First-principles data

Task: estimate the r2SCANh result for (NH4)6Sb4(SO4)3F12 (P3).
Answer: lattice parameter a 16.994 angstrom and lattice parameter c 7.497 angstrom
Experimentally, it has a = 16.993, c = 7.514 Å (trigonal, single crystal, 153 K, X-ray diffraction).

Task: estimate the HSE06+D3 result for hambergite (Be2(BO3)(OH)).
Answer: computed E_gap 7.9 eV

Q: What does vdW-DF-cx give for tetragonal ferrous telluride?
A: The lattice parameter a is 3.594 angstrom and the lattice parameter c is 6.363 angstrom.
In experiments on it, a = 3.82, c = 6.29 Å (295 K, powder X-ray diffraction).

Task: estimate the optB86b-vdW result for orthorhombic calcium metagermanate perovskite.
Answer: computed E_gap 2.3 eV

Q: What does r2SCAN, corrected for spin-orbit coupling give for ZrI3 (Pmmn)?
A: The ΔEf is -1.1 eV atom⁻¹.
Experimentally, ZrI3 (phase not stated) has a formation enthalpy of -397.48 kJ/mol (298 K).

Task: estimate the rev-vdW-DF2 result for CuHg(SeO3)2 (P21/c) (remark: in its own antiferromagnetic order).
Answer: total magnetic moment per atom 0.0 μB/atom

Task: estimate the optB86b-vdW result for CaTaO2N (Pmc21).
Answer: lattice parameter a 7.795 angstrom, length of lattice vector b 5.553 angstrom and lattice parameter c 5.672 angstrom

Q: What does AM05 give for chalcopyrite silver aluminium diselenide?
A: The ΔEf is -0.6 eV atom⁻¹.

Q: What does HSE06+D3 give for gahnite (zinc aluminate)?
A: The ε∞ is 3.12.

Task: estimate the DFT (LDA) result for Pr2Te4O11 (C2/c).
Answer: volume per atom 15 Å³/atom
In experiments on Pr2Te4O11 (C2/c), the volume is 15.30 Å³/atom (diffraction).

Q: What does BEEF-vdW give for gadolinium orthoaluminate perovskite (Pnma)?
A: The ΔEf is -3.3 eV atom⁻¹.
When it is measured, the formation enthalpy is -1785 kJ/mol (perovskite, 298 K).

Task: estimate the r2SCAN-L result for rock salt argentous fluoride.
Answer: volume per atom 15 Å³/atom
As measured, it has a volume of 14.89 Å³/atom (diffraction).

Q: What does DFT (PBE) give for orthorhombic perovskite strontium metaplumbate?
A: The lattice parameter a is 6.107 angstrom, the length of lattice vector b is 8.470 angstrom and the lattice parameter c is 5.950 angstrom.
As measured, SrPbO3 (Pnma) has a = 5.951 Å (powder X-ray diffraction, on the paper's own axes).

Q: What does BEEF-vdW give for rutile cobaltous fluoride?
A: The lattice parameter a is 4.793 angstrom and the lattice parameter c is 3.246 angstrom.
Measurements on it find a = 4.7, c = 3.18 Å (rutile).

Task: estimate the HSE06+D3 result for tetragonal TlS (I4/mcm).
Answer: computed smallest direct gap 1.38 eV
When TlS (TlS II, α-NaFeO2 type, R-3m) is measured, the optical gap is 1.0 eV (298 K, metastable high-pressure phase, measured at ambient pressure; approximate, ±0.1 eV, optical absorption).

Task: estimate the MS2 result for CsCl-type CsBr (Pm-3m).
Answer: νTO(Γ) 65.7 cm-1
In experiments on it, the zone-centre TO phonon is 75 cm⁻¹ (CsCl type).